Calculated properties

formula & space group & system & measured & method & volume per atom [A^3/atom] \\
\hline
WCo2Ni & P4/mmm, No. 123 & - & - & r2SCAN+rVV10 & 11.3 \\
Ti3W2Zn & Cmmm & - & - & PBEsol & 15.3 \\
BiPTe2Br2 & Pm, No. 6 & - & - & LDA & 29.6 \\
lithium gallium diselenide (LiGaSe2) & P-4m2, No. 115 & - & LiGaSe2 (Pna21): volume = 22.98 Å³/atom (diffraction) & PET-MAD-S 1.6 (machine-learned potential) & 23.1 \\
BaLa2TiO6 & R3, No. 146 & - & - & r2SCAN & 16.1 \\
Cs2NaP & P6_3/mmc, No. 194 & - & - & PBEsol & 37.6 \\
Zn3STe2 & Cmc2_1, No. 36 & - & - & PET-OMAD-S (machine-learned potential) & 24.7 \\
Y2NaAgS4 & Pm, No. 6 & - & - & PET-OMat-S (machine-learned potential) & 23.9 \\
PtNi2Si4 & R-3m, No. 166 & pressure: 3 GPa & - & r2SCAN+rVV10+SOC & 13.3 \\
Pd3In & Pm-3m, No. 221 & ε_biax = -0.75% in the (111) plane & - & r2SCAN & 15.9 \\
Co4Ti3Ni & Im-3m, No. 229 & - & - & r2SCAN+rVV10 & 12.3 \\
Au2In & Cmc2_1, No. 36 & - & - & PBEsol & 19.5 \\
Ga3PAs2 & Imm2, No. 44 & - & - & LDA & 21.1 \\
SrAgBi & P63mc & - & SrAgBi (P63/mmc): volume = 29.10 Å³/atom (diffraction) & SevenNet-0 (machine-learned potential) & 29.7 \\
ZrSnNi4 & F-43m, No. 216 & pressure: 2.5 GPa & - & HSE12s & 13.2 \\
TiWCu & P4/nmm & - & - & vdW-DF2 & 15.7 \\